DFT results

Au2CuSn (Fm-3m), at 4 GPa
functional: PBEsol
volume: 16.7 Å³ per atom

Ta2CoSi2 (P4/mbm)
functional: r2SCAN
volume: 14.0 Å³ per atom

C3H5N5 (P2_1/c)
functional: rVV10
volume: 8.8 Å³ per atom
measured: volume = 9.31 Å³/atom (295 K, diffraction)

Li2SrAsP (I4mm)
functional: AM05
volume: 19.1 Å³ per atom

A15 Mo3Ge (Pm-3n)
functional: PBEsol
volume: 14.8 Å³ per atom

Hf2ZrTiO8 (C2/m), (001)-plane biaxial strain: +0.5%
functional: r2SCAN
volume: 12.1 Å³ per atom

V5Se2 (I4/mmm)
functional: r2SCAN+D3(BJ)
volume: 15.1 Å³ per atom

SrMgSi (Pnma)
functional: PBEsol
volume: 24.7 Å³ per atom

InGa3Al3As7 (R3m), (0001)-plane biaxial strain: -2.25%
functional: r2SCAN+D4
volume: 22.5 Å³ per atom

Cs2LiCoI6 (P-3m1)
functional: r2SCAN
volume: 39.2 Å³ per atom

CsZnCdBO3Cl2 (R3), at 1.5 GPa
functional: HSE06
volume: 23.9 Å³ per atom

In4Ga2Te3Se3 (P3m1), at 4 GPa
functional: HSE06+D3
volume: 27.6 Å³ per atom